Simulation summary

With DFT (r2SCAN), we obtain for Al5Pt3Co2 (Cmmm, no. 65) a N(E) within ~0.2 eV of E_F of 0.310 states/eV per atom, a DOS spin polarization near E_F of -0.53 % and a largest atomic spin magnetic moment of 1.127 Bohr magnetons.
Calculations on TiO2(B) (C2/m) with DFT (r2SCAN) yield a volume of 11.9 Å³ per atom. In experiments on TiO2 (P42/mnm), the volume is 10.38 Å³/atom (diffraction).
Calculations on tungsten disilicide (P6/mmm, no. 191) with WC yield a ΔE_f of 0.27 eV per atom. As measured, WSi2 (I4/mmm) has a formation enthalpy of -94.1 kJ/mol (298 K).
Calculations on Li2TaNbO6 (R-3) with DFT (PBE) yield a hole effective mass (harmonic mean over directions) of 1.794 m_e.
Calculations on strontium chromium rhenium oxide (Fm-3m, no. 225) (-3.6% (111) biaxial strain, out-of-plane dimension fixed) with DFT (PBEsol) (remark: doubtful) yield a N(E) within ~0.2 eV of E_F of 0.217 states/eV per atom, a DOS spin polarization near E_F of -88.36 %, a largest atomic spin magnetic moment of 2.040 Bohr magnetons, a strain energy E_s of 46.91 meV atom⁻¹ and an average of the two in-plane principal stresses (tension taken as positive) of -18.90 GPa.
Calculations on B2NP (P-6m2, no. 187) with PET-MAD-S 1.6+D3(BJ) (machine-learned potential) (remark: without LO-TO splitting) yield a top zone-centre optical mode of 1392 cm^-1.
Calculations on Al6P5As (P3m1, no. 156) with DFT (PBEsol) yield a minimum optical phonon frequency ω_min at the Γ point (imaginary modes negative) of 54.91 cm^-1.
With PET-MAD-S 1.6 (machine-learned potential), we obtain for GeSi3C3Sn (Pmm2) (-1.5% uniaxial strain along [100]) a strain energy E_s of 2.485 meV atom⁻¹ and a uniaxial tensile stress (negative in compression) of -4.120 GPa.
With DFT (PBE), we obtain for MoReO6 (Cmmm, no. 65) ((100) plane strained biaxially by -1.5%) a volume of 14.6 Å³ per atom.
Calculations on CdVO3 (Cmcm) (started as Cmcm) with DFT-LDA yield a largest atomic spin magnetic moment of 0.978 Bohr magnetons.
With SevenNet-0 (machine-learned potential), we obtain for SiGa (P63mc, no. 186) (remark: doubtful: it relaxed to a cell whose proportions differ from the given one's by over 8%) a volume of 22.5 Å³ per atom.
Calculations on W4Se7Te (Pm, no. 6) ((001) plane strained biaxially by -0.8%) with PET-OMat-S+D3(BJ) (machine-learned potential) yield a strain energy E_s of 1.754 meV atom⁻¹ and an average of the two in-plane principal stresses (tension taken as positive) of -1.715 GPa.
Calculations on Sb2RuFeO6 (R3, no. 146) with DFT (r2SCAN) yield a largest atomic spin magnetic moment of 3.966 Bohr magnetons.
With DFT (PBEsol), we obtain for Al3TaLaSr3O12 (Amm2, no. 38) a lattice parameter along the a axis of 3.879 Å, a lattice parameter b of 10.83 Å, a lattice constant c of 10.87 Å, a volumetric mass density of 6.224 g/cm3 and a mean nearest-neighbor separation of 2.043 Å.
Calculations on Al4NiCo2Mn (Cmmm, no. 65) (Cmmm-ordered, unlike-pair fraction 43%) with DFT (PBEsol) yield a volumetric mass density of 6.084 g/cm3, a mean nearest-neighbor separation of 2.460 Å, a lattice parameter along the a axis of 5.643 Å, a lattice parameter b of 11.40 Å and a lattice constant c of 5.760 Å.
Calculations on WZrSe5 (I4mm, no. 107) (at p = 1.5 GPa) with GFN1-xTB (tight binding) yield a volume of 38.2 Å³ per atom.
Calculations on Cd2MgSSe2 (Imm2, no. 44) with PET-OMat-S (machine-learned potential) yield a ΔE_f of -0.86 eV per atom.
Calculations on Rb2Fe2Si2O7 (P-31m) with DFT (r2SCAN) yield a largest atomic spin magnetic moment of 3.670 Bohr magnetons.
Calculations on hcp tin with DFT (PBE) yield a minimum optical phonon frequency ω_min at the Γ point (imaginary modes negative) of 16.75 cm^-1.
With DFT (PBEsol), we obtain for Zr3HfO8 (Pm, no. 6) ((001) plane strained biaxially by +1.2%) a lattice parameter along the a axis of 5.442 Å, a lattice parameter b of 3.452 Å, a lattice constant c of 7.550 Å, a volumetric mass density of 6.792 g/cm3, a mean nearest-neighbor separation of 2.079 Å and a minimum first-shell coordination distance d_min of Zr of 2.049 Å.
Calculations on ZB gallium arsenide (uniaxial ε_[001] = -3%, ε_⊥ = 0) with DFT (PBE) (remark: doubtful: the gap is so narrow that the bands may be inverted) yield a m_e* of 0.02 m_e. Experiment gives unstrained GaAs (F-43m) an electron mass of 0.067 m_e (bulk).
With PET-OMat-S+D3(BJ) (machine-learned potential), we obtain for marcasite-type ruthenium diantimonide ((001) plane strained biaxially by +2%) a volume of 21.7 Å³ per atom. When unstrained RuSb2 (Pnnm) is measured, the volume is 21.05 Å³/atom (diffraction).
Calculations on MgCu2O4 (I41/amd) with MACE-MPA-0 (machine-learned potential) yield a total energy with respect to the I41/a structure of 10.15 meV atom⁻¹.
Calculations on Ru2SrBaO6 (Imm2, no. 44) (at p = 5 GPa) with DFT (r2SCAN) yield a net magnetization of 0.40 μB per atom.
With DFT (PBE), we obtain for Zn3MgO4 (Pmm2, no. 25) ((001) plane strained biaxially by -1.5%) (remark: doubtful) a hole effective mass (harmonic mean over directions) of 0.597 m_e.
Calculations on rock-salt NaBr (Fm-3m) with HSE06@PBE yield a computed band gap of 5.15 eV. In the lab, it shows a band gap of 7.5 eV (rock-salt, approximate).
With DFT (PBE), we obtain for SnTiBa2O6 (Pmm2, no. 25) a minimum optical phonon frequency ω_min at the Γ point (imaginary modes negative) of -223.6 cm^-1, a relative permittivity ε_r (electronic contribution, averaged over directions) of 5.190 and a long-wavelength refractive index n_∞ averaged over polarisation directions of 2.278.
With DFT (PBEsol), we obtain for NaTl-type LiCd (Fd-3m) a lattice parameter along the a axis of 6.612 Å, a volumetric mass density of 5.484 g/cm3 and a mean nearest-neighbor separation of 2.863 Å. As measured, it has a = 6.7 Å (289 K, X-ray diffraction).
With DFT (PBE), we obtain for HfFe4Si2 (P42/mnm) a largest atomic spin magnetic moment of 0.940 Bohr magnetons.
With MACE-MPA-0 (machine-learned potential), we obtain for SnZrCa2O6 (Fm-3m, no. 225) a volume of 13.9 Å³ per atom.
Calculations on rock-salt silicon carbide (Fm-3m, no. 225) with BLYP (remark: doubtful: it includes the strain energy of another functional's geometry) yield a total energy with respect to the R3m structure of 978.2 meV atom⁻¹.
Calculations on Sc2InN3 (P-3m1) (+2% uniaxial strain along [0001]) with hybrid DFT (HSE06) yield a computed band gap of 2.03 eV.